First-principles data

IrPd3Zn4 intermetallic in No. 123 by DFT (r2SCAN) => length of lattice vector a 3.050 Å, unit-cell parameter c 11.92 Å, density 11.58 g/cm³, average nearest-neighbour interatomic distance 2.607 Å, average distance from Ir to its 8 nearest neighbors 2.596 Å
LiFe3C in Pm-3m by DFT (r2SCAN) (remark: doubtful) => volume per atom 12 Å³/atom
Pb2SnSTe2 in No. 164 by HSEsol => calculated band gap E_g 0.5 eV
YAgAl intermetallic in No. 189 by DFT-PBEsol => formation energy from the elements -0.5 eV/atom
Ti6Rh7Al16 in Fm-3m, Mn substituting for Ti, 1 in 6 by DFT (r2SCAN) => density of states within about 0.4 eV of the Fermi energy 0.392 states/eV per atom
ordered Ba0.5Ca0.5Pb2 in No. 62 by DFT (r2SCAN) => volume per atom 34 Å³/atom
RuCo2Ni2Al5 intermetallic in No. 38 by hybrid DFT (HSE06) => net spin moment 0.2 μB per atom
FePd6Hg intermetallic in No. 123 by PBEsol+DMFT => largest long-lived d-shell local moment in the paramagnetic state 3.017 Bohr magnetons, instantaneous d-shell moment (maximum over sites) 3.123 Bohr magnetons
AuSnAs (gold tin arsenide) in No. 5, (100)-oriented surface, 6.7 Å thick film by DFT-PBEsol => work function 4.5 eV
MnCo2Si in P4/mmm, neutral Mn vacancy, 32-atom cell by r2SCAN+rVV10 => density of states within about 0.4 eV of the Fermi energy 0.485 states/eV per atom, net spin magnetic moment per cell 33.22 Bohr magnetons, largest local spin magnetic moment μ_spin 3.112 Bohr magnetons
TiRh4Zn2Ga in P4/mmm by DFT-PBEsol => density of states within about 0.4 eV of the Fermi energy 0.252 states/eV per atom
Zr2Ti2GeSi in No. 99, neutral titanium antisite on the zirconium site (Ti_Zr) (next to 1 Ge and 4 Si), supercell size: 24 atoms by DFT (r2SCAN) => density of states within about 0.4 eV of the Fermi energy 0.796 states/eV per atom
silver aluminum sulfide in No. 33, selenium at the sulfur position (Se_S) (site 2 of 2), 1 out of 16 by optB88-vdW (remark: doubtful: it includes the strain energy of another functional's geometry) => energy of substitution 0.6 eV
Y2Sc4AlN7 in R-3m, neutral N vacancy (site 2 of 4), 42-atom cell, from the pure elements by r2SCAN+SOC => defect formation enthalpy ΔH_f 3.8 eV
NbCoCuIn intermetallic in No. 216, (110)-oriented surface, 4.3 Å thick film by DFT (r2SCAN) => surface energy σ 1.7 J/m2
ordered Sn0.25Si0.75 in No. 44, (010)-oriented surface, 6.6 Å thick hydrogen-passivated film by N12-SX => calculated band gap E_g 1.5 eV
edgarite (Nb3FeS6) in No. 182, indium at the iron position (In_Fe), 1 out of 4 by v2-sregTM (remark: doubtful: the result may owe much to the strain of another method's geometry) => density of states within about 0.4 eV of the Fermi energy 0.310 states/eV per atom, spin polarization near the Fermi level 20.32 %, net spin magnetic moment per cell 2.634 Bohr magnetons, largest local spin magnetic moment μ_spin 1.022 Bohr magnetons
Ba2ScRuO6 (barium scandium ruthenium oxide) in No. 225, neutral scandium self-interstitial (Sc_i), 30-atom cell, chemical potentials of the pure elements by MACE-MPA-0 (machine-learned potential) (remark: not the ground state) => defect formation enthalpy ΔH_f -1.0 eV
CsO4Br in No. 141, (001)-oriented surface, 18.5 Å thick film by r2SCAN+D3(BJ) => valence band maximum below the vacuum level 7.7 eV
ordered Cd0.25Hg0.75Te in No. 160, neutral cadmium antisite on the mercury site (Cd_Hg) (site 3 of 3), supercell size: 32 atoms by HISS => calculated widest DOS gap near the Fermi level E_F 0.571 eV, calculated gap between the highest occupied and lowest unoccupied levels 0.571 eV
Zr4C2TeSe in No. 187, (11-20)-oriented surface, 6.9 Å thick film by DFT (LDA) => work function 4.1 eV
NaH4O2I in P-1 by hybrid DFT (HSE06) => length of lattice vector a 5.980 Å, lattice constant b 7.226 Å, unit-cell parameter c 7.203 Å
Fr2TaCl6 in Fm-3m by DFT (r2SCAN) => length of lattice vector a 10.55 Å
CaAsP in No. 6 by optB88-vdW (remark: doubtful: the cells may differ in a second way, such as a distortion that only some of them made, so their differences needn't come from the stated change) => enthalpy of mixing ΔH_mix from the P21/m end members CaAs2 and CaP2 20.11 meV per atom
Ti3TaGa2N2 (titanium tantalum gallium nitride) in No. 156, manganese at the titanium position (Mn_Ti) (site 2 of 3), 1 out of 12 by DFT (r2SCAN) => density of states within about 0.4 eV of the Fermi energy 0.406 states/eV per atom, spin polarization near the Fermi level -4.61 %, net spin magnetic moment per cell 3.143 Bohr magnetons, largest local spin magnetic moment μ_spin 3.486 Bohr magnetons
RaCa2Sb2 (radium calcium antimonide) in No. 164, tin at the antimony position (Sn_Sb), 1 out of 12 by DFT-PBEsol => net spin magnetic moment per cell 1 Bohr magnetons, largest local spin magnetic moment μ_spin 0.322 Bohr magnetons
BaCu8P4 in P-1 by DFT (r2SCAN) => volume per atom 15 Å³/atom; vs measured: BaCu8P4 (I4/m): volume = 15.49 Å³/atom (diffraction)
Hf4NbC2N3 in No. 8, (010)-oriented surface, 4.5 Å thick film by hybrid DFT (HSE06) => calculated band gap E_g 0.0 eV
BaTiAs2O8 in No. 12, silicon at the arsenic position (Si_As), 1 out of 8 by hybrid DFT (HSE06) => calculated widest DOS gap near the Fermi level E_F 2.383 eV, calculated gap between the highest occupied and lowest unoccupied levels 2.182 eV, net spin magnetic moment per cell 1 Bohr magnetons, largest local spin magnetic moment μ_spin 0.710 Bohr magnetons
FeAuZn intermetallic in No. 129, (101)-oriented surface, 11.3 Å thick film by hybrid DFT (HSE06) (remark: doubtful: it includes the strain energy of another functional's geometry) => surface energy σ 1.2 J/m2
FeCo2Pt intermetallic in No. 123 by hybrid DFT (HSE06) => density of states within about 0.4 eV of the Fermi energy 0.310 states/eV per atom, spin polarization near the Fermi level -51.48 %, largest local spin magnetic moment μ_spin 3.414 Bohr magnetons
SrCaU2O8 in P2/m, neutral O vacancy (site 2 of 4), 24-atom cell, from the pure elements by optPBE-vdW (remark: doubtful: it includes the strain energy of another functional's geometry) => defect formation enthalpy ΔH_f 2.8 eV